| crystal | symmetry | case | measured | theory | workfunction [eV] |
|---|---|---|---|---|---|
| 2H-TaS2 | P63/mmc | sheet, 4 layers | TaS2 (P63/mmc): work function 5.6 eV | WC | 6.0 |